{"compound": "AgGe2AsSe6", "space_group": "No. 15", "method": "r²SCAN+rVV10 shifted to the HSE06 gap", "calculated onset–gap separation (E_onset − E_gap) [eV]": 0.20, "photon energy hν at the 10 per micron onset of direct absorption [eV]": 1.93, "optical absorption coefficient for vertical transitions at a wavelength of 589 nm [per μm]": 18, "limiting efficiency of a 0.5-micrometre-thick solar cell based on the direct absorption spectrum [%]": 25.2}
{"compound": "Rh4Ge3P", "space_group": "Pm", "method": "r²SCAN", "ε2 at 3 eV excluding the intraband (Drude) term": 16, "ε2 at 5 eV excluding the intraband (Drude) term": 12}
{"compound": "TbTiGe", "space_group": "No. 129", "method": "r²SCAN", "average partial charge on terbium by Bader partitioning [e]": 1.36, "average partial charge on titanium by Bader partitioning [e]": 0.78, "average partial charge on germanium by Bader partitioning [e]": -2.15}
{"compound": "KSn2I5", "space_group": "No. 140", "method": "r²SCAN+rVV10", "splitting of the top two valence bands [eV]": 0.00}
{"compound": "sodium niobate", "space_group": "No. 221", "method": "r²SCAN", "calculated direct gap Eg^dir [eV]": 2.88, "observed": "NaNbO3 (Pbcm): smallest direct gap = 4.45 eV (295 K, spectroscopic ellipsometry)"}
{"compound": "Sr2PtScO6", "space_group": "No. 225", "method": "r²SCAN", "number of 5d electrons per platinum atom in filled states": 7.2, "centroid of the occupied Pt 5d PDOS (EF = 0) [eV]": -4.74, "number of 3d electrons per scandium atom in filled states": 1.3, "centroid of the occupied Sc 3d PDOS (EF = 0) [eV]": -3.40, "number of 2p electrons per oxygen atom in filled states": 5.0, "centroid of the occupied O 2p PDOS (EF = 0) [eV]": -2.81}
{"compound": "La4Ti3O12", "space_group": "No. 2", "method": "r²SCAN shifted to the HSE06 gap", "photon energy hν at the 1 per micron onset of direct absorption [eV]": 4.04, "calculated onset–gap separation (E_onset − E_gap) [eV]": 0.60, "photon energy hν at the 10 per micron onset of direct absorption [eV]": 4.34, "optical absorption coefficient for vertical transitions at a wavelength of 589 nm [per μm]": 0.00, "limiting efficiency of a 0.5-micrometre-thick solar cell based on the direct absorption spectrum [%]": 0.2}
{"compound": "Sr2Co12P7", "space_group": "P-6", "method": "r²SCAN", "4d-projected local density of states at the Fermi level per eV per strontium atom": 0.14, "3d-projected local density of states at the Fermi level per eV per cobalt atom": 0.32, "3p-projected local density of states at the Fermi level per eV per phosphorus atom": 0.10}
{"compound": "La2Y6Mg", "space_group": "Pnnm", "method": "r²SCAN", "V/N [Å^3/atom]": 32.9}
{"compound": "SiAsSe3", "space_group": "No. 148", "method": "r²SCAN+rVV10", "electric field gradient Vzz at Se [×10²¹ V/m²]": -31.7, "selenium electric field gradient (EFG) asymmetry parameter": 0.66}
{"compound": "PtAu2In4", "space_group": "No. 2", "method": "r²SCAN", "L*": 87, "CIELAB red-green coordinate a*": -1, "CIELAB b*": 2, "C*ab": 2}
{"compound": "platinum(IV) sulfate", "space_group": "No. 14", "method": "r²SCAN+rVV10", "average partial charge on platinum by Bader partitioning [e]": 1.50, "average partial charge on sulfur by Bader partitioning [e]": 3.98, "average partial charge on oxygen by Bader partitioning [e]": -1.18}
{"compound": "CaMn2(PO4)2", "space_group": "No. 15", "method": "r²SCAN+U", "Nv at 300 K [per cm³]": 9e+20, "energy separation to the next valence band of the same spin [eV]": 0.00, "energy offset to the valence-band maximum of the other spin channel [eV]": 0.14}
{"compound": "CuZnP", "space_group": "No. 160", "method": "r²SCAN", "bulk modulus K [GPa]": 90}
{"compound": "CsCo2Cl6", "space_group": "C2/m", "method": "r²SCAN+U+rVV10", "minimum cobalt–chlorine bond distance d_min [Å]": 2.40, "minimum cesium–chlorine bond distance d_min [Å]": 3.50}
{"compound": "CoRhPt", "space_group": "No. 107", "method": "r²SCAN", "Re εr at 633 nm wavelength": -22, "imaginary part of the dielectric constant at a wavelength of 633 nm": 26}